monoclinic TcHgRb2Cl6 [C2/m]
functional: r²SCAN+rVV10
average volume per atom: 36.1 A^3/atom

hexagonal Mg3Eu4H14 [P-62m]
functional: r2SCAN
average volume per atom: 11.9 A^3/atom

Ba2ErNpS6 [P21/c]
functional: r²SCAN+rVV10
average volume per atom: 26.8 A^3/atom

orthorhombic HfTe6Cl6 [Pbcm]
functional: r²SCAN+rVV10
average volume per atom: 30.3 A^3/atom
experiment: volume = 30.30 Å³/atom (diffraction)

tetragonal MoNa3H8 [I-42m]
functional: r2SCAN
average volume per atom: 10.4 A^3/atom

orthorhombic Ga4Pt2ScSr [Amm2]
functional: r2SCAN
average volume per atom: 18.6 A^3/atom

tetragonal Pd2LaSbP [P4/nmm]
functional: r2SCAN
average volume per atom: 20.5 A^3/atom

orthorhombic Ce2KS4 [Pnma]
functional: r²SCAN+rVV10
average volume per atom: 26.7 A^3/atom

orthorhombic ZnAg2F5 [Cmcm]
functional: r2SCAN
average volume per atom: 15.5 A^3/atom

tetragonal Mg2LaCa [P4/mmm]
functional: r2SCAN
average volume per atom: 31.7 A^3/atom

YIr2Ge2 [P4/nmm]
functional: r2SCAN
average volume per atom: 17.7 A^3/atom

triclinic ordered Ba2SiTe2.5Se1.5 [P1]
functional: r²SCAN+rVV10
average volume per atom: 34.2 A^3/atom

rhombohedral RuSc3Na3O8 [R-3m]
functional: r2SCAN
average volume per atom: 12.2 A^3/atom

rhombohedral Zn2Cu5Ce2 [R-3m]
functional: r2SCAN
average volume per atom: 16.5 A^3/atom

monoclinic MnCuBr6 [C2/m]
functional: r²SCAN+U+rVV10
average volume per atom: 27.3 A^3/atom

orthorhombic CuPt3Sr4 [Pmm2]
functional: r2SCAN
average volume per atom: 26.7 A^3/atom